{"compound": "4H-Ag", "space_group": "P63/mmc", "system": "-1% uniaxial strain along [11-20]", "method": "DFT-r2SCAN", "volume per atom [Å3/atom]": 17.3, "experiment": "unstrained Ag (P63/mmc): volume 18.04 Å³/atom (diffraction)"}
{"compound": "CeFe2In3", "space_group": "P6/mmm", "method": "PET-OMat-S (machine-learned potential)", "volume per atom [Å3/atom]": 21.4}